First-principles data

compound & space group & system & functional & remark & result & expt. \\
\hline
Sc2SbTe & R-3m & - & r²SCAN & - & N(E) within ~0.2 eV of EF 0.521 states/eV per atom; average vF 4.850 10⁵ m/s; Hill shear modulus 39.92 GPa; Young's modulus (Voigt–Reuss–Hill average) 99.84 GPa; elastic stiffness c11 117.6 GPa; elastic stiffness c12 36.09 GPa & - \\
Ga₃O₇V & No. 160 & - & G0W0+BSE & - & binding energy of the lowest Q = 0 exciton 1.670 eV; lowest bright exciton energy 4.392 eV; n(589 nm) with excitonic effects 2.001 & - \\
BeCdO2 & I-42d & - & TM & - & E_f -1.87 eV atom⁻¹ & - \\
AlGa₄NSb₄ & No. 160 & - & HSE & - & V/N 25.1 Å^3/atom & - \\
H₂SSr₂ & No. 139 & - & PET-MAD-S 1.6 (machine-learned potential) & - & Hill shear modulus 28.12 GPa; Young's modulus (Voigt–Reuss–Hill average) 70.73 GPa; elastic stiffness c11 127.7 GPa; elastic stiffness c12 4.76 GPa; elastic stiffness c13 17.56 GPa; elastic stiffness c33 102.7 GPa & - \\
epsilon-NTi₂ & - & -1.5% uniaxial strain along [001] & AM05 & - & theoretical energy gap 0.00 eV & - \\
S₆SnTiZr & No. 146 & - & r²SCAN+D3(BJ) & - & E_f -1.27 eV atom⁻¹ & - \\
AuHf₄Pt₃ & No. 6 & - & BEEF-vdW & - & N(E) within ~0.2 eV of EF 0.519 states/eV per atom & - \\
Ag₄MgPd₄ & No. 139 & - & LAK & - & N(E) within ~0.2 eV of EF 0.293 states/eV per atom & - \\
Ge3Sc2Se3Te3 & R3m & at 1 GPa & MS-PBEl & - & N(E) within ~0.4 eV of EF 0.204 states/eV per atom & - \\
C16H14IN3S2 & P1 & - & B1WC & - & theoretical energy gap 3.66 eV & - \\
C38-type AlGeMn & - & -2.25% biaxial strain in the (001) plane, other dimensions held & DFT-LDA & - & N(E) within ~0.2 eV of EF 0.548 states/eV per atom; near-EF spin polarization -24.16 %; largest atomic spin magnetic moment 2.076 μ_B & unstrained AlGeMn (P4/nmm): ordered moment = 1.4 μB (powder, for Mn, neutron diffraction) \\
CaF₂ & No. 225 & - & GGA-PBEsol & - & theoretical energy gap 7.25 eV & band gap = 12.6 eV \\
Al₆CoCu & No. 187 & - & GGA-PBEsol & doubtful & N(E) within ~0.2 eV of EF 0.377 states/eV per atom & - \\
AsTe2 & R-3m & - & r²SCAN+D4 & - & N(E) within ~0.2 eV of EF 0.753 states/eV per atom & - \\
Ca₃OZn & No. 221 & +2% biaxial strain in the (110) plane, other dimensions held & r²SCAN & - & theoretical energy gap 0.00 eV & - \\
AgGa₂NaSe₄ & No. 121 & - & HSE & - & mass per unit volume 4.711 g/cc; average nearest-neighbour interatomic distance 2.509 Å; length of lattice vector a 5.572 Å; cell parameter along the c axis 13.31 Å; mean Se-site bond distance (CN = 4) 2.585 Å & - \\
CoSiTa & No. 62 & - & mBEEF & - & V/N 12.7 Å^3/atom & - \\
Ag₄AlCu₃ & No. 139 & on the lattice of Pt4Cu3Al & HSE & - & theoretical energy gap 0.00 eV & - \\
HfZrPd12In2 & I4/mmm & - & MACE-MPA-0 (machine-learned potential) & - & elastic stiffness c44 77.71 GPa; νH 0.313; polycrystalline P-wave velocity 4.673 km/s; polycrystalline transverse sound velocity 2.438 km/s; Debye temperature from elastic wave velocities 318.8 K & - \\
B₄GaN₂P₃ & No. 160 & - & vdW-DF & doubtful: it includes the strain energy of another functional's geometry & E_f -0.23 eV atom⁻¹ & - \\
Fe₅Ta₄Ti & No. 123 & -1.2% biaxial strain in the (001) plane & mBEEF & doubtful & N(E) within ~0.2 eV of EF 0.619 states/eV per atom; near-EF spin polarization 57.81 %; largest atomic spin magnetic moment 1.445 μ_B & - \\
CsY2Br7 & Cmmm & - & HSE & - & theoretical energy gap 4.09 eV & - \\
S₈Sn₂TiV & No. 10 & +2% biaxial strain in the (001) plane & HSE06+D3(BJ) & - & largest atomic spin magnetic moment 1.068 μ_B & - \\
Al₂Mg₃P₄ & No. 15 & - & rMS-RPBEl & - & E_f -0.62 eV atom⁻¹ & - \\
GeNiZr & No. 62 & -1% uniaxial strain along [010] & MACE-MPA-0 (machine-learned potential) & - & V/N 15.8 Å^3/atom & - \\
Ti2TaNbCo2Al10 & I4/mmm & - & r²SCAN & - & B0 139 GPa & - \\
Co₂F₈NiSr & No. 10 & - & HSE & not the ground state & largest atomic spin magnetic moment 2.720 μ_B & - \\
CaGa₂S₄ & No. 87 & - & PET-MAD-S 1.6 (machine-learned potential) & - & elastic stiffness c44 14.77 GPa; νH 0.222; polycrystalline P-wave velocity 4.258 km/s; polycrystalline transverse sound velocity 2.546 km/s; Debye temperature from elastic wave velocities 291.8 K & - \\
rock-salt NY & No. 225 & +1.5% uniaxial strain along [001], other dimensions held & MACE-MPA-0 (machine-learned potential) & - & strain energy 3.032 meV atom⁻¹; uniaxial stress σ (positive in tension) 4.254 GPa & - \\
Al₃BInN₅ & No. 8 & - & r²SCAN & - & average electron effective mass 0.35 m₀ & - \\
InGeP & P63mc & -1.5% biaxial strain in the (11-20) plane & GGA-PBEsol & - & V/N 20.8 Å^3/atom & - \\